rev-vdW-DF2 run on Cl5Sb (P6_3/mmc) finished: formation energy per atom = -0.76 eV atom⁻¹
DFT-r2SCAN run on Cu2SnTeS2 (Imm2) finished: mass density = 5.36 g/cm³, energy relative to the most stable decomposition products = 48 meV per atom, cohesion energy = 3.52 eV atom⁻¹
DFT-r2SCAN run on Ag2BeS4Si (I-4) finished: volume = 19.1 Å^3/atom
DFT-r2SCAN run on SrAu2GeSe4 (I222) finished: interband spacing to the next-higher band at the electron band edge = 1.61 eV, minimum splitting between the top two valence bands near the VBM = 0.77 eV, hole effective mass in the lightest direction = 0.37 m_0, maximum eigenvalue of the hole effective-mass tensor = 2.17 m_0, energy separation between the VBM and the opposite-spin valence band edge = 0.00 eV, vertical energy spacing from the valence band edge to the next band below = 0.86 eV
DFT-r2SCAN run on 3C-SiC (F-43m), (331) surface (remark: may be polar) finished: surface formation energy = 3.73 J/m2; vs measured: SiC (phase not stated): mean surface energy 2.8 J/m² (ceramic)
DFT-PBEsol run on GaSiTi (Cmcm) finished: bulk modulus K = 129 GPa
r²SCANh run on CaHNaO4Si (P2_1) (remark: without LO-TO splitting) finished: ω_max(Γ) = 2628 cm-1
DFT-HSE06 run on BiIn2Se (P2_1/c) (remark: without spin-orbit coupling) finished: computed band gap Eg = 0.06 eV
HSE06 with spin-orbit coupling where it matters, over all directions run on Zn2GeS4 (I-42m) finished: me* = 0.33 m_0
phonons alone in r²SCAN, at 300 K run on C2NbTi (R-3m), spin-orbit: if heavy finished: phonon-limited electrical resistivity at room temperature = 18.84 μΩ cm, electron mean free path λ (300 K) = 5.6 nm
G0W0 from r²SCAN run on TaTe3 (Cmcm) finished: excited-electron lifetime at 2 eV from one-shot GW = 8.2 fs, G0W0 electron inelastic mean free path at 2 eV = 2.9 nm, G0W0 electron inelastic mean free path at 5 eV = 0.9 nm, G0W0 hole lifetime at 2 eV = 5.5 fs, hole λ_inel (2 eV, G₀W₀) = 1.7 nm
DFT-HSE06 run on O4PbTi (I4_1md) finished: computed band gap Eg = 2.52 eV
DFT-r2SCAN run on Na3O4Sb (P2/c) finished: volume = 12.1 Å^3/atom; vs measured: volume 12.21 Å³/atom (diffraction)
DFT-r2SCAN run on Ba11(CN2)2N6 (P42/mnm) finished: mass density = 5.12 g/cm³, energy relative to the most stable decomposition products = 29 meV per atom, cohesion energy = 4.43 eV atom⁻¹
r²SCAN+rVV10 run on GeInSe (R-3m) finished: volume = 27.3 Å^3/atom
DFT-r2SCAN run on CoGe2La (Cmcm) finished: volume = 19.4 Å^3/atom